{"compound": "triclinic ordered Sc0.25In0.25Ga0.5N", "space_group": "No. 1", "method": "GFN1-xTB (tight binding)", "average volume per atom [Å3/atom]": 12}
{"compound": "tetragonal ordered Al0.125In0.125Ga0.75As", "space_group": "No. 121", "method": "LDA", "average volume per atom [Å3/atom]": 23}
{"compound": "orthorhombic ordered Mg0.25Cd0.25Zn0.5O", "space_group": "No. 38", "method": "r2SCAN", "average volume per atom [Å3/atom]": 13}
{"compound": "CuSn4", "space_group": "Ccce", "method": "PBE", "average volume per atom [Å3/atom]": 25}
{"compound": "tetragonal ordered Sr0.5Ca0.5", "space_group": "No. 123", "method": "PBE", "average volume per atom [Å3/atom]": 48}
{"compound": "AuIn2", "space_group": "P4/nmm", "method": "PBE", "average volume per atom [Å3/atom]": 24, "measured": "AuIn2 (Fm-3m): volume 22.91 Å³/atom (diffraction)"}
{"compound": "trigonal intermetallic TiW3Fe8", "space_group": "No. 156", "method": "LDA", "average volume per atom [Å3/atom]": 11}
{"compound": "rhombohedral GeSb2Te4 (GST-124)", "space_group": "No. 160", "method": "rev-vdW-DF2", "average volume per atom [Å3/atom]": 31}